{"compound": "tetragonal lead cadmium mercury selenide (Pb2CdHgSe4)", "space_group": "I-42m", "method": "DFT (r2SCAN)", "formation energy from the elements [eV atom⁻¹]": -0.43}
{"compound": "orthorhombic strontium tin hydride (Sr3SnH2)", "space_group": "Cmcm", "method": "DFT-PBEsol", "formation energy from the elements [eV atom⁻¹]": -0.63}
{"compound": "trigonal CdTiTeO6", "space_group": "P-31c", "method": "SevenNet-l3i5 (machine-learned potential)", "average volume per atom [Å³/atom]": 12.9}
{"compound": "tetragonal intermetallic PdNiAu6", "space_group": "I4/mmm", "system": "under biaxial strain of +2% in the (001) plane, other dimensions fixed", "method": "DFT (r2SCAN)", "calculated VBM–CBM gap [eV]": 0.00}
{"compound": "Cu2ZnCl4", "space_group": "I-42m", "method": "GFN1-xTB (tight binding)", "remark": "doubtful", "harmonic mean of the directional hole effective masses [m_0]": 4.684}
{"compound": "monoclinic Ba2Sr4N3H3", "space_group": "C2/m", "system": "+0.5% biaxial strain parallel to (010)", "method": "MS-PBEl", "calculated VBM–CBM gap [eV]": 2.13}
{"compound": "tetragonal yttrium dicarbide", "system": "shear strain of +5.4% between the [100] and [001] directions", "method": "DFT (LDA)", "density of states N(E) averaged over approximately E_F ± 0.2 eV [states/eV per atom]": 0.262, "mean Fermi velocity ⟨v_F⟩ [10⁵ m/s]": 9.109}
{"compound": "trigonal Cr2S3Se", "space_group": "P3m1", "system": "+1% biaxial strain parallel to (0001)", "method": "PET-OMat-S+D3(BJ) (machine-learned potential)", "E(ε) − E(0) [meV per atom]": 2.376, "average in-plane stress (tensile positive) [GPa]": 2.361}
{"compound": "tetragonal intermetallic Nb12MoW3", "space_group": "I4/mmm", "system": "+1% biaxial strain parallel to (001)", "method": "N12", "calculated VBM–CBM gap [eV]": 0.00}
{"compound": "triclinic C18H10S4", "space_group": "P-1", "system": "at 4 GPa", "method": "HSE06+D3", "calculated VBM–CBM gap [eV]": 1.32}
{"compound": "trigonal thallium ruthenium chromium oxide (TlRuCrO6)", "space_group": "P312", "method": "hybrid DFT (HSE06)", "remark": "doubtful", "largest local magnetic moment (spin contribution) [Bohr magnetons]": 2.283}
{"compound": "hexagonal zirconium nickel silicide (ZrNiSi)", "space_group": "P-62m", "system": "keeping the ZrRuSi lattice", "method": "HISS+SOC", "calculated VBM–CBM gap [eV]": 0.00}
{"compound": "tetragonal In4PAs2Sb", "space_group": "P-4m2", "method": "DFT (r2SCAN)", "cell parameter a [Å]": 4.367, "unit cell dimension c [Å]": 12.30, "mass per unit volume [g/cc]": 5.392, "average nearest-neighbor distance [Å]": 2.649}
{"compound": "orthorhombic Cr3CP", "space_group": "Cmcm", "system": "magnetic ordering: ferromagnetic", "method": "DFT-PBEsol", "average volume per atom [Å³/atom]": 10.2}
{"compound": "cubic aluminum ruthenium oxide (AlRuO3)", "space_group": "Pm-3m", "method": "DFT-PBEsol", "refractive index at a wavelength of 193 nm": 1.923}
{"compound": "hexagonal intermetallic TiPtGa", "space_group": "P6_3/mmc", "method": "DFT-PBEsol", "bulk modulus [GPa]": 182}
{"compound": "rhombohedral gallium aluminum antimonide (Ga2Al5Sb7)", "space_group": "R3m", "system": "-1% biaxial strain parallel to (0001)", "method": "DFT (r2SCAN)", "harmonic mean of the directional hole effective masses [m_0]": 0.164, "E(ε) − E(0) [meV per atom]": 2.369, "average in-plane stress (tensile positive) [GPa]": -1.293}
{"compound": "tetragonal lithium silver gallium selenide (LiAgGa2Se4)", "space_group": "I-4", "method": "hybrid DFT (HSE06)", "calculated VBM–CBM gap [eV]": 2.30, "experiment": "Li0.5Ag0.5GaSe2 (alloy, I-42d): band gap 2.2 eV"}
{"compound": "fergusonite yttrium niobate", "space_group": "C2/c", "system": "shear strain of +3.38% between the [100] and [010] directions", "method": "DFT (LDA)", "harmonic mean of the directional hole effective masses [m_0]": 1.732}
{"compound": "orthorhombic AlB2N2Sb", "space_group": "Imm2", "method": "mTASK", "density of states N(E) averaged over approximately E_F ± 0.2 eV [states/eV per atom]": 0.153}
{"compound": "cubic lead(IV) sulfide", "space_group": "Fm-3m", "method": "SCAN", "density of states N(E) averaged over approximately E_F ± 0.2 eV [states/eV per atom]": 1.517, "mean Fermi velocity ⟨v_F⟩ [10⁵ m/s]": 3.135}
{"compound": "ScTiRu6B", "space_group": "I-4m2", "method": "SevenNet-0 (machine-learned potential)", "average volume per atom [Å³/atom]": 14.3}
{"compound": "trigonal barium silver aluminum fluoride (BaAgAlF6)", "space_group": "P312", "system": "at 1.5 GPa", "method": "DFT-PBEsol", "electron effective mass [m_0]": 0.59}
{"compound": "monoclinic C2H4N4", "space_group": "P2_1/c", "system": "at 0.5 GPa", "method": "DFT (LDA)", "harmonic mean of the directional hole effective masses [m_0]": 4.862}
{"compound": "monoclinic Cu2CaSiSSe3", "space_group": "Cm", "method": "DFT (r2SCAN)", "bulk modulus [GPa]": 59}
{"compound": "trigonal cesium lithium manganese iodide (Cs2LiMnI6)", "space_group": "P-3m1", "method": "optB86b-vdW", "density of states N(E) averaged over approximately E_F ± 0.2 eV [states/eV per atom]": 0.299, "spin polarization near E_F [%]": 99.92, "largest local magnetic moment (spin contribution) [Bohr magnetons]": 3.858}
{"compound": "hexagonal intermetallic TaAu5", "space_group": "P-62m", "method": "PET-OMat-S (machine-learned potential)", "polycrystalline shear modulus in the Voigt-Reuss-Hill approximation [GPa]": 47.95, "Hill Young's modulus E_H [GPa]": 131.2, "single-crystal elastic constant C11 [GPa]": 260.3, "single-crystal elastic constant C12 [GPa]": 140.3, "single-crystal elastic constant C13 [GPa]": 112.1, "single-crystal elastic constant C33 [GPa]": 240.5}
{"compound": "Sn3SeTe2", "space_group": "P-3m1", "method": "DFT (r2SCAN)", "mass per unit volume [g/cc]": 6.258, "average nearest-neighbor distance [Å]": 3.104, "cell parameter a [Å]": 4.424, "unit cell dimension c [Å]": 10.81, "average distance from the Sn site to the atoms in its nearest-neighbour shell [Å]": 3.118}
{"compound": "CaV2S4", "space_group": "Pnma", "method": "MS-PBEl", "remark": "doubtful: the average over energy may be far from the value at the Fermi level itself, and can even change the other way", "density of states N(E) averaged over approximately E_F ± 0.4 eV [states/eV per atom]": 0.285}
{"compound": "GeSe2", "space_group": "Fdd2", "method": "DFT-PBEsol", "electron effective mass [m_0]": 0.92}
{"compound": "tetragonal intermetallic La2Ni4ZnGa3", "space_group": "P-4m2", "method": "vdW-DF", "density of states N(E) averaged over approximately E_F ± 0.2 eV [states/eV per atom]": 0.791}
{"compound": "rhombohedral AuCuSO", "space_group": "R3m", "system": "keeping the LaCuSO lattice", "method": "DFT-PBEsol", "average nearest-neighbor distance [Å]": 2.109, "average distance from the Au site to its 3 nearest neighbors [Å]": 2.563}